Benchmark for C8H10N14O4 (P-1)

Volume: calculated: rVV10 9.687 Å³/atom; r2SCAN+D4 9.701 Å³/atom; HSE06+D3 9.96 Å³/atom; r2SCAN+rVV10 9.48 Å³/atom; r2SCAN+D3(BJ) 9.665 Å³/atom | experiment: 9.96 Å³/atom (150 K, diffraction)